{"compound": "Al7 Mg1", "space_group": "R-3m, no. 166", "method": "DFT-LDA", "electronic DOS g(E_F) [states/eV per atom]": 0.387}
{"compound": "Mn1 Pt1 Te2", "space_group": "Pmma, no. 51", "method": "GGA-PBEsol", "magnetic moment per atom [μ_B/atom]": 0.80}
{"compound": "Au1 Pd1 Sn8", "space_group": "C222, no. 21", "system": "+2% biaxial strain in the (001) plane", "method": "r2SCAN meta-GGA", "remark": "doubtful: the k-mesh, or the interpolation on it, may be too coarse", "DOS near E_F (about ±0.2 eV) [states/eV per atom]": 0.420}
{"compound": "Li1 Na3 S4 Zn2", "space_group": "Imm2, no. 44", "system": "at 5 GPa", "method": "RPBE", "m_e* [m₀]": 0.25}
{"compound": "Ca6 Ge1 O2 Sn1", "space_group": "P4/mmm, no. 123", "method": "GGA-PBEsol", "average volume per atom [Å³/atom]": 21.1}
{"compound": "C3 Ge1 Si4", "space_group": "Pmm2, no. 25", "system": "at 6 GPa", "method": "MS2", "calculated E_g [eV]": 0.00}
{"compound": "Ag3 Au2 In2 Pd3", "space_group": "Pm, no. 6", "system": "Pm order with 29% unlike pairs", "method": "GGA-PBE", "remark": "doubtful: it includes the strain energy of another functional's geometry", "total energy with respect to the Pm configuration with 67% unlike-atom pairs [meV atom⁻¹]": 8.137}
{"compound": "Mo1 S4 W1", "space_group": "P-6m2, no. 187", "system": "-1% uniaxial strain along [11-20]", "measured": "unstrained Mo1 S4 W1 (alloy, P63/mmc): band gap 1.4 eV (photoluminescence at ambient conditions)", "method": "GW (G0W0@PBE)", "calculated E_g [eV]": 1.26}